DFT results

crystal & space group & functional & remark & heat of formation [eV atom⁻¹] & experimental value \\
\hline
ZrMg & #129 & r2SCAN meta-GGA & - & -0.03 & - \\
PtSe$_{6}$Br$_{2}$ & #2 & DFT (PBEsol) & doubtful: it includes the strain energy of another functional's geometry & -0.11 & - \\
In$_{4}$ZnAs$_{4}$S & #160 & AM05 & doubtful: it includes the strain energy of another functional's geometry & -0.26 & - \\
wurtzite AlN & #186 & DFT (PBEsol) & - & -1.47 & formation enthalpy = -318 kJ/mol (hexagonal, 298 K) \\
PdK$_{2}$H$_{6}$ & #225 & r2SCAN+SOC & doubtful: it includes the strain energy of another functional's geometry & -0.30 & - \\
Sn$_{2}$Se$_{3}$ & #164 & RPA@r2SCAN & doubtful: it includes the strain energy of another functional's geometry & -0.35 & - \\
Bi$_{3}$SbSe$_{6}$ & #6 & SCAN+rVV10 & - & -0.29 & - \\
Pd$_{2}$Cl$_{5}$F$_{3}$ & #8 & WC & doubtful: it includes the strain energy of another functional's geometry & -0.61 & - \\
ZrHfWO$_{6}$ & #149 & r2SCAN meta-GGA & - & -2.86 & - \\
Zn$_{5}$CdSe$_{3}$Te$_{3}$ & #156 & r2SCAN meta-GGA & - & -0.65 & - \\
Nb5Zn & Cmmm & MACE-MPA-0 (machine-learned potential) & - & -0.01 & - \\
PoTeSe$_{4}$ & #5 & HSE06+D3(BJ) & - & -0.03 & - \\
SnSi3S8 & P-4 & PET-OMAD-S (machine-learned potential) & - & -0.58 & - \\
ordered TaMo$_{1.5}$W$_{0.5}$ & #65 & r2SCAN+SOC & - & -0.17 & - \\
SiWO$_{5}$ & #38 & r2SCAN meta-GGA & - & -2.21 & - \\
RuSc$_{4}$ & #87 & r2SCAN+SOC & doubtful: it includes the strain energy of another functional's geometry & -0.31 & - \\
beta-SrSi2 & I41/amd & DFT (PBEsol) & - & -0.43 & formation enthalpy = -120.9 kJ/mol (298 K, Knudsen effusion mass spectrometry and weight loss) \\
Ga$_{3}$B$_{2}$As$_{5}$ & #160 & DFT (PBEsol) & - & -0.01 & - \\
GaLaAlCa & #216 & r2SCAN meta-GGA & - & -0.42 & - \\
YSm$_{2}$Cd & #99 & DFT (PBEsol) & - & -0.17 & - \\
AuHf$_{2}$B$_{2}$ & #65 & PET-OMAD-S (machine-learned potential) & - & -0.81 & - \\
Ga$_{8}$AuCuAg$_{2}$ & #139 & HSE06 hybrid DFT & - & -0.05 & - \\
ZrCu$_{2}$Na$_{2}$S$_{4}$ & #12 & DFT (PBEsol) & - & -1.09 & - \\
Y3ScGe4 & Cm & DFT (PBEsol) & - & -0.94 & - \\